## CdHg₂Zn₂S₅ in R3m
vdW-DF results
calculated minimum direct band gap: 0.455 eV

## TiBr₂ in R3m, on the lattice of TiCl2
HSE06+D3 results
calculated minimum direct band gap: 1.749 eV

## SnS in P3m1, +1.5% biaxial strain in the (0001) plane
B3LYP results
calculated minimum direct band gap: 2.152 eV
observed: unstrained SnS (orthorhombic, Pnma): smallest direct gap = 1.3 eV (approximate)

## KPbSb in P63mc
HSE06 results
calculated minimum direct band gap: 0.880 eV

## HfSeH2 in R3m
LDA results
calculated minimum direct band gap: 0.334 eV

## BeZnSeTe in Pmm2
HSE06 results
calculated minimum direct band gap: 2.335 eV

## SrCaMgAsBi in Cmc2₁
vdW-DF3-opt2 results
calculated minimum direct band gap: 0.785 eV

## BaSr2Sb2 in P-3m1
HSE06 results
calculated minimum direct band gap: 1.507 eV

## InGaBP₃ in P3m1
HSE06 results
calculated minimum direct band gap: 0.919 eV

## LuAgO₂ in P6₃/mmc
r2SCAN+D3(BJ) results
calculated minimum direct band gap: 2.735 eV

## Cu2ZrCl6 in R3
HSE06+D3(BJ) results
calculated minimum direct band gap: 3.305 eV
harmonic mean of the directional hole effective masses: 1.731 m₀

## LuAgSe2 in P2/m
RS-DDH results
calculated minimum direct band gap: 2.316 eV

## AgLaO2 in P63/mmc
SCAN+rVV10 results
calculated minimum direct band gap: 2.231 eV

## MgTl₂SiSe₄ in I-42m, on the lattice of MgTl2SiTe4
r2SCAN0 results
calculated minimum direct band gap: 2.429 eV

## SrMgSe₂ in R-3m, +1.5% biaxial strain in the (0001) plane
HSE06 results
calculated minimum direct band gap: 3.003 eV

## Mg₂GeSe₄ in I-42m
DD-r2SCANH results
calculated minimum direct band gap: 3.874 eV
observed: Mg2GeSe4 (orthorhombic, Pnma): band gap = 2.02 eV (single crystal)

## ScInAl₂N₄ in P-4m2, +2.4% biaxial strain in the (001) plane
HSE06 results
calculated minimum direct band gap: 3.251 eV
strain energy: 8.144 meV per atom
mean in-plane stress (negative in compression): 4.231 GPa

## MoBr₆ in R-3, at 8 GPa
HSE06 results
calculated minimum direct band gap: 0.224 eV

## KAg2PTe4 in I-42m
CAM-B3LYP+SOC results
remark: doubtful
calculated minimum direct band gap: 3.881 eV

## Sr₂SiN₂F₂ in P-3m1
PBEsol results
calculated minimum direct band gap: 1.402 eV

## LiGaS₂ in I-42d, on the lattice of LiInS2
GW (G0W0 from r2SCAN) results
calculated minimum direct band gap: 4.245 eV
observed: unstrained LiGaS2 (orthorhombic Pna21): band gap = 4.15 eV (single crystal, optical absorption)

## MgHgS₂ in R-3m, at 4 GPa
DD-RSH-CAM results
calculated minimum direct band gap: 3.145 eV

## MgTlO₆I in P312
HSE06 results
calculated minimum direct band gap: 2.409 eV

## Ga3AlN4 in R3m, +1.6% uniaxial strain along [11-20], other dimensions held
LDA results
calculated minimum direct band gap: 2.064 eV
observed: Ga3AlN4 (alloy, P63mc): band gap = 3.95 eV (film, 106 nm, 300 K, spectroscopic ellipsometry)

## Zn₂STe in R3m
r2SCAN+SOC results
calculated minimum direct band gap: 0.495 eV

## K2ThCu2S4 in C2/m, at 1.5 GPa
HSE06 results
calculated minimum direct band gap: 2.014 eV
observed: K2ThCu2S4 (C2/m) at ambient pressure: optical gap = 2.17 eV (at an unstated temperature, by optical spectroscopy)

## AuAlS₂ in P4₂/m
HSE06 results
calculated minimum direct band gap: 4.679 eV

## SeO₂ in Ama2
r2SCANh results
calculated minimum direct band gap: 5.147 eV

## In₃GaSbAs₃ in Amm2
r2SCAN+D3(BJ) results
calculated minimum direct band gap: 0.147 eV

## MgCd₄ZnS₆ in P3m1
PBEsol results
calculated minimum direct band gap: 1.377 eV

## FrBiF6 in R-3
HSE06 results
calculated minimum direct band gap: 5.681 eV
harmonic mean of the directional hole effective masses: 2.187 m₀

## Ba₂ScAuO₆ in Fm-3m
Hartree-Fock results
calculated minimum direct band gap: 11.21 eV